Computed values

ThSi2-type BaGe2 in I41/amd
functional: PBE
cell volume per atom: 28.7 Å³/atom
experiment: volume = 27.76 Å³/atom (diffraction)

magnesium chromite in #63
functional: PBEsol, Reuss's bound at 300 K, on the crystal relaxed again in that
incompressibility: 190 GPa
experiment: bulk modulus = 185.4 GPa (with its pressure derivative fixed at 4, by x-ray diffraction under pressure)

magnesium sulphide in #216
functional: AM05
calculated band-gap energy: 3.42 eV

2H-molybdenum diselenide
functional: MS2
calculated band-gap energy: 1.32 eV
experiment: band gap = 1.09 eV

L12 FePd₃ in #221
functional: r2SCAN+D3
cell volume per atom: 14.2 Å³/atom

Sc₅Pb₃ in #193
functional: HSE06, corrected for spin-orbit coupling
E_form: -0.59 eV per atom
experiment: formation enthalpy = -490 kJ/mol (give or take 0.03, by direct synthesis calorimetry)

chalcopyrite AgAlSe2 in I-42d
functional: r2SCAN+D3
cell volume per atom: 24.2 Å³/atom
experiment: volume = 23.83 Å³/atom (diffraction)

EuO in Fm-3m
functional: r2SCAN+rVV10
P-wave velocity: 4.77 km/s
speed of sound (shear): 2.77 km/s
θ_D: 362 K
experiment: Debye temperature = 353 K

potassium iodide in #225
functional: r2SCAN+D4
cell volume per atom: 43.9 Å³/atom
experiment: volume = 43.78 Å³/atom (diffraction)

cesium tetrachlorocuprate(II) in #62
functional: optB88-vdW
incompressibility: 16 GPa
experiment: bulk modulus = 15 GPa

sphene (calcium titanium silicate) in #15
functional: PBEsol, at 300 K with vibrations, on the crystal relaxed again in that
cell volume per atom: 11.6 Å³/atom
experiment: volume = 12.44 Å³/atom (diffraction)

brannerite-type magnesium metavanadate
functional: r2SCAN+D3
lattice parameter a: 9.252 Å
b: 3.450 Å
lattice parameter c: 6.682 Å
β angle: 112.90 degrees
experiment: a = 9.296, b = 3.5, c = 6.741 Å (monoclinic brannerite-type, powder XRD, on the paper's own axes)